## Al2O3 (P63/mmc), neutral Al vacancy (5-fold site), 40-atom cell
GAM results
total spin moment per cell: 3 Bohr magnetons
maximum spin magnetic moment on a single atom: 0.434 Bohr magnetons

## K2BaBiH (P2/m), Cs substituting for Ba, 1 in 6
PBEsol results
remark: doubtful
energy of substitution: 1.01 eV

## TiNi5 (Cmmm), (010) surface, 10.5 Å film
PBEsol results
E_surf: 2.42 J/m^2

## LaRhNiGa2 (P4/nmm)
PBEsol results
enthalpy of formation: -0.71 eV per atom

## InAlPSb(11-20) surface (No. 156), 10.6 Å thick layer
mBEEF results
remark: doubtful: it includes the strain energy of another functional's geometry
E_surf: 0.39 J/m^2

## Rb2Hg3Sn2S8 (No. 2)
PBEsol results
V/N: 28.0 Å3/atom

## Ta3WRu2, thin (101)-oriented layer, parent-cubic {310} orientation, thickness of about 9 Å, with replacement of the outermost ruthenium by cobalt
HSE03 results
net magnetic moment μ: 0.13 Bohr magnetons per atom

## Al8P5Bi3 (No. 6)
HLE17 results
calculated bandgap energy: 0.75 eV

## delafossite CuGaO2 (R-3m), (10-10) surface, 6.0 Å film
r2SCAN results
E_surf: 1.83 J/m^2

## Ir4Co (No. 87)
PBEsol+DMFT results
largest lasting magnetic moment of any d shell in the paramagnetic regime: 0.591 Bohr magnetons
instantaneous d-shell moment (maximum over sites): 1.599 Bohr magnetons
quasiparticle mass enhancement: 1.345

## Ta2Nb4As3P3 (No. 8), Mo_Nb center (site 1 of 4), 1 of 12 replaced
PBEsol results
density of states N(E) averaged over approximately EF ± 0.4 eV: 0.263 states/eV per atom

## MoSTe (No. 62), N_S center, 1 of 8 replaced
r2SCAN+D3(BJ) results
remark: doubtful: the moment doesn't fit the electron count, so bands are partly filled on this k-mesh
total spin moment per cell: 0.556 Bohr magnetons
maximum spin magnetic moment on a single atom: 0.083 Bohr magnetons

## Cu3BiS4 (No. 121), Co_Cu center (site 1 of 2), 8.33% Co-doped
r2SCAN results
cell length a: 5.511 Å
unit-cell parameter c: 10.57 Å
mean dopant–neighbour distance over the 4 closest atoms: 2.104 Å
relative variation of the volume per atom: -0.688 %

## Ag5SnP2Se8 (No. 1), dopants far apart
r2SCAN results
remark: doubtful: the reference from which the result counts may be unsound
defect–defect interaction energy (negative if attractive): -0.572 eV

## WMo2S5Te, V_S^{×} center (site 5 of 5) in a sheet, 27-atom supercell, elemental reference states
HSE06 results
ΔEf: 2.97 eV

## YMnSiN(100) surface (No. 129), 7.2 Å thick layer
MACE-MPA-0 (machine-learned potential) results
E_surf: 1.70 J/m^2

## Ba3Au2Ge4, (001) film, about 9 Å thick (on the ordered crystal's own axes), with La for the outermost Ba
HSE03 results
calculated bandgap energy: 0.00 eV

## CaSnN2 (I-42d), C substituting for N, 1 in 16
rSCAN results
remark: doubtful: it includes the strain energy of another functional's geometry
energy of substitution: 3.33 eV

## Sr7CaSb2As2 (No. 5), intermediate pair
PET-OMAD-S (machine-learned potential) results
defect–defect interaction energy (negative if attractive): -0.008 eV

## PbZr3O7 (No. 11)
PBEsol results
harmonic average of the effective mass of holes over crystal directions: 2.142 m0

## UCuGe(11-20) surface (No. 187), 4.1 Å thick layer
LDA+SOC results
remark: doubtful
work function Φ: 4.52 eV

## Na(111) surface (No. 229), 9.6 Å thick layer
r2SCAN+D3(BJ) results
remark: doubtful: the k-mesh, or the interpolation on it, may be too coarse
work function Φ: 2.49 eV
expt.: Na (Im-3m): work function 2.75 eV

## ZrFeCoIn (No. 216), Ta_Zr center, 25% Ta-doped
r2SCAN results
density of states N(E) averaged over approximately EF ± 0.4 eV: 0.677 states/eV per atom

## Rh4BiP3S4 (R3)
PBEsol results
remark: doubtful
CBM effective mass: 1.10 m0